Computed values

PBE+SOC predicts that hexagonal ordered Hf0.5Zr0.5N (space group P-6m2, hexagonal) has a density of states N(E) averaged over approximately E_F ± 0.2 eV of 0.263 states/eV per atom and an average v_F of 4.883 10⁵ m/s. DFT-PBEsol predicts that CuIr (space group P-6m2) has a density of states N(E) averaged over approximately E_F ± 0.2 eV of 1.167 states/eV per atom, a VRH shear modulus G of 98.06 GPa, a VRH-averaged elastic modulus E of 262.1 GPa, an elastic tensor component C11 of 475.4 GPa, an elastic tensor component C12 of 220.4 GPa and an elastic tensor component C13 of 158.8 GPa. DFT-PBEsol gives tetragonal NbTa2C3 (space group I4/mmm, tetragonal) (on the lattice of ZrTa2C3) a density of states N(E) averaged over approximately E_F ± 0.2 eV of 0.295 states/eV per atom, a directionally averaged bare plasma frequency of 6.771 eV, an unscreened plasma energy in the basal plane of 7.731 eV, an unscreened plasma frequency along c of 4.244 eV, a ⟨ρλ⟩ (orientational average) of 9.084 10⁻¹⁶ Ω m² and a product of resistivity and electron mean free path in the ab plane of 7.047 10⁻¹⁶ Ω m². GFN1-xTB (tight binding) predicts that tetragonal Ge2SiC (space group P-4m2, tetragonal) (-1% uniaxial strain along [001]) has a density of states N(E) averaged over approximately E_F ± 0.2 eV of 0.088 states/eV per atom, a strain-induced change in total energy of 0.608 meV/atom and a tension-positive uniaxial stress of -1.119 GPa. DFT-PBEsol predicts that C15 ScAl2 has a density of states N(E) averaged over approximately E_F ± 0.2 eV of 0.634 states/eV per atom, a VRH shear modulus G of 74.50 GPa, a VRH-averaged elastic modulus E of 176.3 GPa, an elastic tensor component C11 of 197.1 GPa, an elastic tensor component C12 of 40.39 GPa and an elastic tensor component C44 of 72.04 GPa. DFT (r2SCAN) predicts that tetragonal TaMo3 (space group P4/mmm, tetragonal) (remark: doubtful) has a density of states N(E) averaged over approximately E_F ± 0.2 eV of 0.479 states/eV per atom and an average v_F of 7.047 10⁵ m/s. DFT (r2SCAN) predicts that cubic AgCuAl (space group F-43m, cubic) has a density of states N(E) averaged over approximately E_F ± 0.2 eV of 0.368 states/eV per atom, an average v_F of 11.90 10⁵ m/s, a VRH shear modulus G of 9.05 GPa, a VRH-averaged elastic modulus E of 26.32 GPa, an elastic tensor component C11 of 112.2 GPa and an elastic tensor component C12 of 88.44 GPa. DFT (LDA) predicts that orthorhombic Ca2PdO3 (space group Immm, orthorhombic) (on the lattice of Sr2PdO3) (remark: doubtful) has a density of states N(E) averaged over approximately E_F ± 0.2 eV of 0.126 states/eV per atom. DFT-PBE gives rock-salt hafnium nitride (space group Fm-3m, cubic) (-3.6% biaxial strain in the (110) plane, other dimensions held) a density of states N(E) averaged over approximately E_F ± 0.2 eV of 0.275 states/eV per atom, an average v_F of 11.47 10⁵ m/s, a strain-induced change in total energy of 65.91 meV/atom and an avg. in-plane stress (+ = tension) of -27.72 GPa. DFT-PBEsol predicts that Ti4Al2CN (space group P-3m1) has a density of states N(E) averaged over approximately E_F ± 0.2 eV of 0.449 states/eV per atom. DFT (r2SCAN) gives orthorhombic WTiCSi (space group Pmm2, orthorhombic) a density of states N(E) averaged over approximately E_F ± 0.2 eV of 0.699 states/eV per atom, an average v_F of 2.730 10⁵ m/s, a directionally averaged bare plasma frequency of 3.772 eV and a ⟨ρλ⟩ (orientational average) of 11.97 10⁻¹⁶ Ω m². DFT (r2SCAN) gives B1 scandium arsenide (+2.4% biaxial strain in the (001) plane, other dimensions held) a density of states N(E) averaged over approximately E_F ± 0.2 eV of 0.105 states/eV per atom, a directionally averaged bare plasma frequency of 2.317 eV, an unscreened plasma energy in the basal plane of 2.268 eV, an unscreened plasma frequency along c of 2.412 eV, a ⟨ρλ⟩ (orientational average) of 61.35 10⁻¹⁶ Ω m² and a product of resistivity and electron mean free path in the ab plane of 63.61 10⁻¹⁶ Ω m². DFT-PBEsol predicts that hexagonal CaZn5 (space group P6/mmm, hexagonal) (on the lattice of CaCu5) has a density of states N(E) averaged over approximately E_F ± 0.2 eV of 0.291 states/eV per atom, a directionally averaged bare plasma frequency of 6.414 eV, an unscreened plasma energy in the basal plane of 6.130 eV, an unscreened plasma frequency along c of 6.947 eV, a ⟨ρλ⟩ (orientational average) of 11.22 10⁻¹⁶ Ω m² and a product of resistivity and electron mean free path in the ab plane of 11.72 10⁻¹⁶ Ω m². DFT (r2SCAN) gives hcp Sn (space group P63/mmc) a density of states N(E) averaged over approximately E_F ± 0.2 eV of 0.495 states/eV per atom, an average v_F of 13.05 10⁵ m/s and an energy relative to the diamond cubic phase of 243.4 meV/atom. DFT-PBEsol gives hexagonal YAuGe (space group P6_3mc, hexagonal) (on the lattice of LuAuGe) (remark: doubtful) a density of states N(E) averaged over approximately E_F ± 0.2 eV of 0.150 states/eV per atom. DFT (r2SCAN) gives tetragonal TaTiW2 (space group P4/mmm, tetragonal) a density of states N(E) averaged over approximately E_F ± 0.2 eV of 1.186 states/eV per atom, an average v_F of 4.925 10⁵ m/s, a VRH shear modulus G of 64.80 GPa, a VRH-averaged elastic modulus E of 177.6 GPa, an elastic tensor component C11 of 315.3 GPa and an elastic tensor component C12 of 178.4 GPa. AM05 gives hcp Re (space group P63/mmc) (-2.4% biaxial strain in the (0001) plane) a density of states N(E) averaged over approximately E_F ± 0.2 eV of 0.717 states/eV per atom, a directionally averaged bare plasma frequency of 8.379 eV, an unscreened plasma energy in the basal plane of 7.680 eV, an unscreened plasma frequency along c of 9.627 eV, a ⟨ρλ⟩ (orientational average) of 5.423 10⁻¹⁶ Ω m² and a product of resistivity and electron mean free path in the ab plane of 6.524 10⁻¹⁶ Ω m². DFT-PBEsol gives tetragonal TiHfCAs (space group P4/mmm, tetragonal) a density of states N(E) averaged over approximately E_F ± 0.2 eV of 0.413 states/eV per atom, an average v_F of 5.446 10⁵ m/s, a VRH shear modulus G of 104.8 GPa, a VRH-averaged elastic modulus E of 259.4 GPa, an elastic tensor component C11 of 281.7 GPa and an elastic tensor component C12 of 134.9 GPa. DFT-PBEsol gives B2 CoGa a density of states N(E) averaged over approximately E_F ± 0.2 eV of 0.591 states/eV per atom, an average v_F of 2.620 10⁵ m/s, a directionally averaged bare plasma frequency of 4.246 eV and a ⟨ρλ⟩ (orientational average) of 13.82 10⁻¹⁶ Ω m². DFT (r2SCAN) predicts that cubic Li2AgSn (space group F-43m, cubic) has a density of states N(E) averaged over approximately E_F ± 0.2 eV of 0.260 states/eV per atom and an average v_F of 10.34 10⁵ m/s. DFT-PBE gives rock-salt zirconium nitride (-1.5% biaxial strain in the (001) plane) a density of states N(E) averaged over approximately E_F ± 0.2 eV of 0.329 states/eV per atom, an average v_F of 10.16 10⁵ m/s, a directionally averaged bare plasma frequency of 8.889 eV, an unscreened plasma energy in the basal plane of 8.962 eV, an unscreened plasma frequency along c of 8.743 eV and a ⟨ρλ⟩ (orientational average) of 6.563 10⁻¹⁶ Ω m². In the lab, ZrN (Fm-3m) shows a plasma energy of 8.08 eV (film, Drude-Lorentz fit to a published dielectric function). DFT (r2SCAN) predicts that cubic Ni2AgGe (space group Fm-3m, cubic) has a density of states N(E) averaged over approximately E_F ± 0.2 eV of 0.555 states/eV per atom and an average v_F of 5.963 10⁵ m/s. DFT (r2SCAN) gives Mo (space group Im-3m) (+3% shear strain between [001] and [110]) a density of states N(E) averaged over approximately E_F ± 0.2 eV of 0.566 states/eV per atom, an average v_F of 8.266 10⁵ m/s, a directionally averaged bare plasma frequency of 8.646 eV, a ⟨ρλ⟩ (orientational average) of 6.257 10⁻¹⁶ Ω m² and a shear stress component of 3.295 GPa. In experiments on Mo (Im-3m), the product of resistivity and mean free path is 7.7 10⁻¹⁶ Ω m² (film, 295 K, by Fuchs' model, Fuchs-Sondheimer fit of resistivity against thickness). In experiments on unstrained Mo (Im-3m), the plasma energy is 7.46 eV (Drude fit by eye to infrared optical constants).